At the PET-OMAD-S (machine-learned potential) level, Al5 In1 N3 P3 (P3m1, #156) shows a lowest optical phonon frequency at Γ (imaginary shown as negative) of 46.88 1/cm.

At the DFT (PBE) level, ScInGa2O6 (R3) shows a V/N of 11.3 Å3/atom.

According to PW91, L12 Fe3Pt (Pm-3m) (at 3 GPa) has an electronic density of states near the Fermi level (within about 0.2 eV) of 1.091 states/eV per atom, an average vF of 2.952 10⁵ m/s, a spin polarization ratio near the Fermi energy of -55.26 % and a maximum atom-resolved spin moment of 2.701 μB. Experiment gives Fe3Pt (ordered fcc, Pm-3m) at ambient pressure an ordered moment of 2.7 μB (for Fe).

According to HSE06@PBE, SiO2 (Ima2) (+1.5% biaxial strain in the (100) plane) has a calculated smallest valence-to-conduction band gap at the same k-point of 7.635 eV. In experiments on unstrained SiO2 (P42/mnm), the optical gap is 8.75 eV (single crystal, 290 K, optical absorption threshold).

According to DFT (PBE), In1 O3 Sc1 (R-3c, #167) has a conduction-band effective mass of 0.34 m0.

According to DFT (PBEsol), Re (Fm-3m) has an electronic density of states near the Fermi level (within about 0.2 eV) of 0.855 states/eV per atom, an average vF of 7.346 10⁵ m/s, a GH of 194.9 GPa, an E_Hill of 501.6 GPa, an elastic stiffness coefficient c11 of 592.4 GPa and an elastic stiffness coefficient c12 of 291.2 GPa. In the lab, Re (P63/mmc) shows a shear modulus of 180 GPa (polycrystal). In the lab, Re (hexagonal close-packed, P63/mmc) shows a Young's modulus of 462 GPa (293 K).

At the DFT-LDA level, hcp Au shows an electronic density of states near the Fermi level (within about 0.2 eV) of 0.285 states/eV per atom, an average vF of 13.38 10⁵ m/s, a GH of 48.11 GPa, an E_Hill of 134.2 GPa, an energy relative to the face-centred cubic (fcc) structure of 0.75 meV per atom and a ν (Hill average) of 0.394. When Au (Fm-3m) is measured, the shear modulus is 27.5 GPa and the Young's modulus is 81 GPa (hard). When Au (fcc, Fm-3m) is measured, the Poisson's ratio is 0.42.

At the DFT-LDA level, Hf1 O8 Ti1 Zr2 (P1, #1) ((100)-plane biaxial strain: -0.5%) shows a strain-induced change in total energy of 0.804 meV per atom and a mean biaxial stress (tension positive) of -2.017 GPa.

According to revPBE, Cd2 S1 Se1 Te2 Zn2 (P3m1, #156) has a conduction-band effective mass of 0.12 m0.

At the DFT (PBEsol) level, Co2 Ru1 Si6 (Immm, #71) shows a V/N of 13.2 Å3/atom.

At the DFT (PBE) level, rock-salt ZrN (Fm-3m) shows an electronic density of states near the Fermi level (within about 0.2 eV) of 0.334 states/eV per atom and an average vF of 10.22 10⁵ m/s.

According to DFT-LDA, Nb1 Se4 Te4 W3 (Pm, #6) (remark: doubtful) has an electronic density of states near the Fermi level (within about 0.4 eV) of 0.317 states/eV per atom.